Simulation summary

1. stannite CuZn2GaSe4: strained cells' levels (r²SCAN, without spin-orbit coupling) electrons' deformation potential 6.5 eV
2. YAgSn (P63mc): DFT (PBEsol) resistivity at 300 K 26.6 μΩ cm
3. Ag2HgSnTe2Se2 (C2), carriers: electrons: HSE06 with spin-orbit coupling where it matters, over all directions mean electron mass 0.08 electron masses
4. monoclinic Ba2 H6 Mn1 O6 (P2_1/c): r²SCAN+U, with HSE06's ε∞ static permittivity 14.1
5. orthorhombic Cu3 P1 S2 Se2 (Pmn2_1): r2SCAN meta-GGA largest coupling of a longitudinal thickness vibration 0.3 %, largest longitudinal piezoelectric strain coefficient 1.8 pC/N, largest longitudinal piezoelectric stress coefficient 0.21 C/m², largest transverse coefficient e31,f of a clamped film 0.14 C/m², largest longitudinal piezoelectric voltage coefficient 16.8 mV m/N, largest harvesting figure e31,f²/ε 0.2 GPa
6. monoclinic Al2 Ga1 N3 (Cm): r²SCANh, of the electrons alone, at long wavelengths birefringence 0.037, refractive index 2.103 [measured: Al2 Ga1 N3 (alloy, P63mc): refractive index 2.174 (film, in the basal plane, prism coupling at 632.8 nm)]
7. trigonal Ba1 Bi2 O6 (P-31m): Meep, on r²SCAN with the gap of HSE06 efficiency of a flat lens's zone at 532 nm 28.8 %
8. rhombohedral C5 N4 (R3c): HSE06 hybrid DFT calculated band gap 7.71 eV
9. triclinic Ga1 S2 (P-1): Kwant, on bands from HSE06 with spin-orbit coupling peak forward tunnelling current -5.9 log₁₀ of A/cm², tunnelling resistance at zero bias 3.53 log₁₀ of Ω cm², tunnelling current at a reverse bias of 0.3 V -0.3 log₁₀ of A/cm²
10. PrGeSi (Imma), (112) surface: r2SCAN meta-GGA work function 3.92 eV
11. cubic C4 Hf1 Ta3 (Pm-3m): r2SCAN meta-GGA shear modulus 227.7 GPa, Young's modulus 551 GPa
12. tetragonal Cd4 Cs1 P3 (P4/mmm): AMSET without the carriers' screening of phonons (r²SCAN's bands fitted to HSE06's, with spin-orbit coupling) Seebeck coefficient with 10¹⁹ electrons per cm³ at 900 K by AMSET -385 μV/K, rate at which polar phonons scatter electrons in the pure crystal at 900 K 248.5 per ps, share of polar phonons in the pure crystal's scattering of electrons at 900 K 91 %, conductivity with 10¹⁹ electrons per cm³ at 900 K by AMSET 30 S/cm